formula & space group & system & functional & volume [Å³ per atom] & expt. \\
\hline
tetragonal BaScAs & P4/nmm & - & HISS & 33.6 & - \\
CaAuZn2Sn & Fmm2 & - & N12 & 20.9 & - \\
tetragonal Ti$_{2}$Ag & I4/mmm & - & rVV10 & 17.5 & - \\
rhombohedral Sc$_{2}$In$_{2}$AlN$_{5}$ & R$\bar{3}$m & - & DFT (PBEsol) & 11.2 & - \\
monoclinic Ca$_{3}$Al$_{2}$As$_{4}$ & C2/c & - & DFT (PBEsol) & 23.6 & - \\
rhombohedral Ba$_{2}$SrMn$_{2}$O$_{8}$ & R$\bar{3}$m & (0001) plane strained biaxially by -1.5% & r2SCAN+rVV10 & 14.5 & - \\
monoclinic Ba$_{5}$SrS$_{2}$Se$_{4}$ & C2/m & - & r2SCAN meta-GGA & 34.5 & - \\
coloradoite (mercuric telluride) & - & pressure: 6 GPa & DFT (PBEsol) & 31.0 & HgTe (F-43m) at ambient pressure: volume 33.50 Å³/atom (diffraction) \\
tetragonal platinum monosulfide & P4$_{2}$/mmc & - & DFT (PBEsol) & 18.3 & volume 18.36 Å³/atom (diffraction) \\
PbCd5Te3S3 & P1 & - & r2SCAN meta-GGA & 31.1 & - \\
tetragonal dinickel silicide & P4/nmm & - & PET-OMat-S (machine-learned potential) & 11.5 & Ni2Si (P63/mmc): volume 10.51 Å³/atom (diffraction) \\
PtZr2S3Se3 & P3m1 & - & r2SCAN+D3(BJ) & 22.7 & - \\